Simulation summary

We ran vdW-DF on ZnZrCSe (P3m1) and found that its volume is 21.4 Å³/atom.
In experiments on ScB2 (P6/mmm), the volume is 10.08 Å³/atom (diffraction). When AlB2-type scandium diboride is calculated with MACE-MPA-0 (machine-learned potential), the volume is 10.0 Å³/atom.
When CdZnSi2S6 (R3) is calculated with DFT-PBEsol, the volume is 18.4 Å³/atom.
When monoclinic Al₈Se₇S (Cm) is calculated with MACE-MPA-0+D3(BJ) (machine-learned potential), the volume is 24.2 Å³/atom.
When GaN (P63mc) at ambient pressure is measured, the volume is 11.52 Å³/atom (diffraction). When GaN (gallium nitride) (at 8 GPa) is calculated with DFT-PBEsol, the volume is 10.9 Å³/atom.
We ran DFT-PBEsol on HfWSiGeO8 (Imm2) and found that its volume is 10.2 Å³/atom.
We ran PET-MAD-S 1.6 (machine-learned potential) on orthorhombic Ni₂GeSi (Pmn2₁) (-0.75% uniaxial strain along [001]) and found that its volume is 12.6 Å³/atom.
We ran DFT (r2SCAN) on cubic Pb₂HfTiO₆ (Fm3̄m) and found that its volume is 13.1 Å³/atom.
We ran DFT-PBEsol on monoclinic HgZn₃S₄ (Cm) and found that its volume is 20.7 Å³/atom.
When GeBi2Sb2Se7 (P3m1) (-0.5% biaxial strain in the (0001) plane) is calculated with rVV10, the volume is 28.0 Å³/atom.
We ran DFT-PBE on tetragonal Cs₂AgSbI₆ (cesium silver antimony iodide) (P4/mmm) (-0.75% uniaxial strain along [110]) and found that its volume is 45.5 Å³/atom.
We ran PET-OMat-S (machine-learned potential) on trigonal BaSrIn₄Bi₄ (P3̄m1) and found that its volume is 38.6 Å³/atom.
When unstrained Si3N4 (P63/m) is measured, the volume is 10.40 Å³/atom (295 K, diffraction). We ran DFT-PBEsol on β-Si3N4 (P63/m) (+2.4% biaxial strain in the (0001) plane) and found that its volume is 10.9 Å³/atom.
We ran DFT-PBE on W2CuAl5 (P4/mmm) (+1.6% uniaxial strain along [100]) and found that its volume is 14.9 Å³/atom.
We ran GFN1-xTB (tight binding) on tetragonal SnSi₄Ge₅ (I4̄m2) and found that its volume is 24.0 Å³/atom.
Experiment gives LiOH (P4/nmm) a volume of 9.08 Å³/atom (diffraction). When tetragonal LiOH (lithium hydroxide) (P4/nmm) is calculated with r2SCAN+D3(BJ) (remark: doubtful: two programs disagree under rev-vdW-DF2), the volume is 8.2 Å³/atom.
We ran DFT (LDA) on Al4PAs2Sb (Pm) (+0.8% uniaxial strain along [001]) and found that its volume is 23.2 Å³/atom.
We ran PBE+U on rhombohedral Ba₃CrMn₂O₉ (R3m) and found that its volume is 13.5 Å³/atom.
We ran DFT-PBE on RbGaSiO4 (P63) and found that its volume is 16.1 Å³/atom.
When orthorhombic Ag₆CrO₅ (Cmcm) is calculated with PBE+U, the volume is 13.8 Å³/atom.
In experiments on BaSi2O5 (Pnma), the volume is 15.05 Å³/atom (diffraction). We ran DFT-PBEsol on monoclinic BaSi₂O₅ (barium disilicate) (C2/m) and found that its volume is 11.3 Å³/atom.
We ran PET-OMat-S (machine-learned potential) on orthorhombic NaZnHCl₂ (Pmmm) (at 10 GPa) and found that its volume is 14.9 Å³/atom.
When rhombohedral GeSiC₂ (R3m) is calculated with SevenNet-0 (machine-learned potential), the volume is 11.4 Å³/atom.
We ran DFT-PBE on Al2ScInN4 (R3m) and found that its volume is 10.4 Å³/atom.